Computed values

## orthorhombic Na2FeC5N6H4O3 (No. 58), -3% biaxial strain parallel to (001), zero out-of-plane strain
HSE results
theoretical smallest direct gap: 4.029 eV
hole mass (harmonic mean over directions): 3.968 m_e
lab value: unstrained Na2FeC5N6H4O3 (Pnnm): optical gap = 2.5 eV (single crystal, along c, 100 K, polarized absorption)